Simulation summary

| crystal | symmetry | case | method | remark | result | measured |
|---|---|---|---|---|---|---|
| germanium(II) sulfide | P6₃mc | freestanding sheet, 1L | v2-sregTM | doubtful | electron affinity (EA) 4.1 eV | GeS (Pnma): electron affinity = 4.11 eV (photoemission ionisation energy minus band gap) |
| Ti-Mn-Fe-Co compound TiMnFeCo | F4̄3m | - | SevenNet-0 (machine-learned potential) | - | longitudinal sound speed in the polycrystalline material 4.995 km/s; transverse sound velocity v_t of the polycrystalline aggregate 2.278 km/s; θ_D from the mean sound velocity 331.5 K | - |